At the r2SCAN level, IrLaAs2 (R-3m) shows a bandgap (r2SCAN, SOC not included) of 0.09 eV.

According to r2SCAN, C4H12N2O8P2Zn2 (P-1) has a bandgap (r2SCAN, SOC not included) of 4.86 eV.

At the r2SCAN level, demicheleite-(Cl) (bismuth sulfochloride) (Pnma) shows a bandgap (r2SCAN, SOC not included) of 2.16 eV. As measured, it has a band gap of 1.89 eV (experimental value quoted from Springer Materials).

According to r2SCAN, PbRe2O8 (lead perrhenate) (P31m) has a bandgap (r2SCAN, SOC not included) of 4.14 eV.

At the r2SCAN level, CuCa2LiN2 (P42/mnm) shows a bandgap (r2SCAN, SOC not included) of 1.29 eV.

According to r2SCAN, Pb2Rb3Br2Cl5 (I4/mmm) has a bandgap (r2SCAN, SOC not included) of 2.72 eV.

According to r2SCAN, K3SbS3 (potassium thioantimonite) (P213) has a bandgap (r2SCAN, SOC not included) of 3.05 eV.

According to r2SCAN, Ca2SnO4 (calcium orthostannate) (Pccn) has a bandgap (r2SCAN, SOC not included) of 3.80 eV. When Ca2SnO4 (Pbam) is measured, the band gap is 5.05 eV.

At the r2SCAN level, La2O2(CN2) (lanthanum dioxymonocyanamide) (P-3m1) shows a bandgap (r2SCAN, SOC not included) of 4.07 eV.

According to r2SCAN, Al4CdP4Se (R3m) has a bandgap (r2SCAN, SOC not included) of 1.87 eV.

According to r2SCAN, Li2SnB2O6 (P-3) has a bandgap (r2SCAN, SOC not included) of 4.59 eV.

At the r2SCAN level, SnTiHfO6 (P42nm) shows a bandgap (r2SCAN, SOC not included) of 2.48 eV.

At the r2SCAN level, SiI2Br (C2/m) shows a bandgap (r2SCAN, SOC not included) of 3.37 eV.

At the r2SCAN level, Tl3KBr6 (P21/c) shows a bandgap (r2SCAN, SOC not included) of 1.72 eV.

According to r2SCAN, Na4Y3AsS8 (R-3m) has a bandgap (r2SCAN, SOC not included) of 2.34 eV.

At the r2SCAN level, Rb2BaP4O12 (I-4) shows a bandgap (r2SCAN, SOC not included) of 6.36 eV.

According to r2SCAN, CaSr4F10 (I4/m) has a bandgap (r2SCAN, SOC not included) of 7.64 eV.

At the r2SCAN level, Cs4AtBr3 (Cmmm) shows a bandgap (r2SCAN, SOC not included) of 4.17 eV.

According to r2SCAN, Al2HgSrBr8 (R-3) has a bandgap (r2SCAN, SOC not included) of 3.48 eV.

According to r2SCAN, ThSrF6 (Fm-3m) has a bandgap (r2SCAN, SOC not included) of 7.58 eV.

According to r2SCAN, PbCaLi2F8 (I-4) has a bandgap (r2SCAN, SOC not included) of 3.75 eV.

At the r2SCAN level, V2Zn3TeO10 (P21/c) shows a bandgap (r2SCAN, SOC not included) of 3.13 eV. Experimentally, V2Zn3TeO10 (monoclinic) has a band gap of 2.96 eV.

At the r2SCAN level, Pb2SrO2Cl2 (C2/m) shows a bandgap (r2SCAN, SOC not included) of 2.80 eV.

At the r2SCAN level, K3HF2 (Immm) shows a bandgap (r2SCAN, SOC not included) of 4.64 eV.

According to r2SCAN, CaSO3 (Ama2) has a bandgap (r2SCAN, SOC not included) of 5.21 eV.

According to r2SCAN, In2ZnGeN4 (I-42m) has a bandgap (r2SCAN, SOC not included) of 0.77 eV.

According to r2SCAN, ThSrLi2F8 (I-4) has a bandgap (r2SCAN, SOC not included) of 7.86 eV.

At the r2SCAN level, MgMo2O7 (magnesium dimolybdate) (P21/c) shows a bandgap (r2SCAN, SOC not included) of 4.05 eV.

At the r2SCAN level, Nb2Te9 (P-1) shows a bandgap (r2SCAN, SOC not included) of 0.55 eV.

According to r2SCAN, C12H10Cl2N2Zn (P-1) has a bandgap (r2SCAN, SOC not included) of 2.49 eV.

At the r2SCAN level, SeF (P1) shows a bandgap (r2SCAN, SOC not included) of 1.69 eV.

According to r2SCAN, CdBiSe2Br (C2/m) has a bandgap (r2SCAN, SOC not included) of 1.68 eV.